{"formula": "RuGeSi", "sg": "P-62m", "xc": "LDA (VWN)", "density of states within about 0.2 eV of the Fermi level [states/eV per atom]": 0.683}
{"formula": "Ba2InAlO5", "sg": "Imma", "xc": "AM05", "remark": "doubtful", "hole mass (harmonic mean over directions) [m_e]": 0.694}
{"formula": "KNa2InCl6", "sg": "R-3", "xc": "r²SCAN", "volume [Å³/atom]": 28.0}
{"formula": "TiP-type molybdenum monocarbide", "case": "at 8 GPa", "xc": "r²SCAN", "remark": "without LO-TO splitting", "highest zone-center phonon [cm-1]": 723}
{"formula": "CoAu2CuSn2", "sg": "Immm", "case": "+1.5% uniaxial strain along [100], other dimensions held", "xc": "PET-OMat-S (machine-learned potential)", "remark": "not the ground state; without LO-TO splitting", "highest zone-center phonon [cm-1]": 178}
{"formula": "TaCo2B4", "sg": "Immm", "xc": "HSE", "lowest optical phonon at the zone centre (negative if imaginary) [cm⁻¹]": 174.5}
{"formula": "CuAlTe2", "sg": "I-42d", "case": "+3% biaxial strain in the (100) plane", "xc": "HSE", "volume [Å³/atom]": 28.4}
{"formula": "CoAu5", "sg": "Cmmm", "xc": "r²SCAN", "remark": "not the ground state; without LO-TO splitting", "highest zone-center phonon [cm-1]": 157}
{"formula": "Lu2AsBi", "sg": "R-3m", "xc": "HSE", "elastic constant C33 [GPa]": 123.4, "elastic constant C44 [GPa]": 60.60, "Poisson's ratio (Hill average)": 0.225, "longitudinal speed of sound in a polycrystal [km/s]": 3.653, "transverse speed of sound in a polycrystal [km/s]": 2.175, "elastic Debye temperature [K]": 240.8}
{"formula": "Hf2Au3Rh", "sg": "P4mm", "xc": "OFR2", "density of states within about 0.2 eV of the Fermi level [states/eV per atom]": 0.445}
{"formula": "Rb2PdCd2Cl8", "sg": "C2/m", "xc": "WC", "volume [Å³/atom]": 26.2}
{"formula": "Ag2CuGaF6", "sg": "C2/m", "xc": "PBEsol+D3(BJ)", "volume [Å³/atom]": 13.0}
{"formula": "ordered Sb2Se2Te0.5S0.5", "sg": "P2/m", "case": "ε_biax = -1.5% in the (001) plane, all other strains zero", "xc": "MACE-MPA-0+D3(BJ) (machine-learned potential)", "energy relative to the unstrained cell [meV/atom]": 3.552, "mean in-plane stress, positive in tension [GPa]": -1.489}
{"formula": "BeNbOsGa", "sg": "F-43m", "xc": "LAK", "calculated band gap [eV]": 0.61}
{"formula": "InAl3Ga3P4Sb3", "sg": "Cm", "case": "ε_biax = +3% in the (001) plane", "xc": "HSE", "remark": "without LO-TO splitting", "highest zone-center phonon [cm-1]": 402}
{"formula": "Zr2N2Te", "sg": "P63/mmc", "case": "ε_biax = +2% in the (0001) plane", "xc": "DFT-LDA", "density of states within about 0.2 eV of the Fermi level [states/eV per atom]": 0.105}
{"formula": "zinc-blende cadmium selenide", "xc": "PET-OMat-S (machine-learned potential)", "remark": "without LO-TO splitting", "highest zone-center phonon [cm-1]": 155, "expt.": "zone-centre TO phonon = 169 cm⁻¹ (zincblende, 300 K)"}
{"formula": "L12 Pt3Sn", "sg": "Pm-3m", "xc": "GGA-PBEsol", "volume [Å³/atom]": 16.1, "expt.": "volume = 16.00 Å³/atom (diffraction)"}
{"formula": "LaBiO2S", "sg": "P3m1", "xc": "GGA-PBEsol", "bulk modulus [GPa]": 107}
{"formula": "HgGaAlTe3Se", "sg": "P1", "xc": "PET-OMAD-S+D3(BJ) (machine-learned potential)", "transverse speed of sound in a polycrystal [km/s]": 1.724, "elastic Debye temperature [K]": 187.4}
{"formula": "CsKLi2ZrSe4", "sg": "P2", "xc": "PET-OMAD-S (machine-learned potential)", "formation energy [eV/atom]": -1.29}
{"formula": "ZrSeTe", "sg": "P-3m1", "xc": "r2SCAN+rVV10", "remark": "without LO-TO splitting", "highest zone-center phonon [cm-1]": 245}
{"formula": "Heusler TiRu2Al", "sg": "Fm-3m", "xc": "GGA-PBEsol", "resistivity at 300 K [μΩ cm]": 22.0}
{"formula": "ordered CaCuSb0.25As0.75", "sg": "I4mm", "case": "at 5 GPa", "xc": "GGA-PBEsol", "volume [Å³/atom]": 18.5}
{"formula": "Ti2NiAl8", "sg": "P4/mmm", "xc": "r2SCAN+SOC", "calculated band gap [eV]": 0.00}
{"formula": "V4CN", "sg": "C2/m", "xc": "HSE", "density of states within about 0.2 eV of the Fermi level [states/eV per atom]": 0.459}
{"formula": "Rb2AuCuSe2", "sg": "C2/m", "case": "ε_[001] = -2%, uniaxial", "xc": "SevenNet-0 (machine-learned potential)", "energy relative to the unstrained cell [meV/atom]": 1.149, "uniaxial stress, positive in tension [GPa]": -0.523}
{"formula": "C11b Cr2Al", "case": "ε_[100] = +2%, uniaxial", "xc": "BEEF-vdW", "remark": "without LO-TO splitting", "highest zone-center phonon [cm-1]": 382}
{"formula": "ZrNi2Sn", "sg": "P63/mmc", "case": "at the lattice parameters of ZrNi2Al", "xc": "DFT-LDA", "density of states within about 0.2 eV of the Fermi level [states/eV per atom]": 0.687}
{"formula": "ordered Cd0.75Zn0.25Se", "sg": "R3m", "case": "at 3 GPa", "xc": "PET-OMat-S+D3(BJ) (machine-learned potential)", "lowest optical phonon at the zone centre (negative if imaginary) [cm⁻¹]": 20.51}
{"formula": "TaWCN", "sg": "P-6m2", "xc": "GGA-PBEsol", "density of states within about 0.2 eV of the Fermi level [states/eV per atom]": 0.178, "shear modulus (Hill average) [GPa]": 246.9, "Young's modulus (Hill average) [GPa]": 605.6, "elastic constant C11 [GPa]": 665.1, "elastic constant C12 [GPa]": 236.2, "elastic constant C13 [GPa]": 170.8}
{"formula": "CoAlSi", "sg": "P21/m", "case": "at 6 GPa", "xc": "r²SCAN", "volume [Å³/atom]": 12.9}